Ce2Co7B3 (P6/mmm): calculated and measured properties

Volume: calculated: r2SCAN 11.66 Å³/atom | measured: 11.88 Å³/atom (diffraction)